Task: estimate the r²SCAN result for CsHf2N3 (space group R3m, No. 160).
Answer: total magnetic moment per atom 0.00 μB per atom

Q: What does r²SCAN give for CaNiRuB2 (space group I-4m2, No. 119)?
A: The total magnetic moment per atom is 0.00 μB per atom.

Q: What does r²SCAN give for Y2Mo3N6 (space group P6_3/mcm, No. 193)?
A: The shear modulus G is 151 GPa and the E is 376 GPa.

Q: What does r²SCAN+rVV10 give for InAlTe2(001) surface (space group C2/c, No. 15)?
A: The surface formation energy is 0.17 J/m^2.

Q: What does r²SCAN give for Na6Pt2O (space group Fm-3m, No. 225)?
A: The bulk elastic modulus is 26 GPa.

Task: estimate the r²SCAN+rVV10 result for ScVO4(001) surface (space group P-1, No. 2) (remark: about 0.3 eV more on a face of like energy).
Answer: ionisation energy I at the semilocal level 7.49 eV and EA (semi-local DFT) 4.86 eV

Task: estimate the HSE result for Ca4SbAs (space group I4mm, No. 107).
Answer: theoretical smallest direct band-gap energy E_g,dir 0.77 eV and theoretical band gap including spin-orbit coupling 0.60 eV

Q: What does r²SCAN give for HoScRe3Os(21-30) surface (space group P6_3mc, No. 186)?
A: The surface formation energy is 2.54 J/m^2.

Task: estimate the r²SCAN result for Zr12Sn2TcSiO32 (space group P1, No. 1).
Answer: bulk elastic modulus 187 GPa

Q: What does r²SCAN give for Li2YGe2 (space group I4/mmm, No. 139)?
A: The density is 4.42 g/cm³, the energy above the lowest-energy combination of other phases is -4 meV/atom, the cohesive energy (E_coh) is 3.66 eV/atom and the D(E_F) is 0.21 per eV per atom.

Task: estimate the r²SCAN result for Ni9Cu3Ge4Si2 (space group P-62m, No. 189).
Answer: shear modulus G 68 GPa and E 182 GPa

Task: estimate the r²SCAN result for Zr3Ir (space group Pm-3n, No. 223).
Answer: volume per atom 19.7 Å^3/atom
In the lab, Zr3Ir (I-42m) shows a volume of 20.59 Å³/atom (diffraction).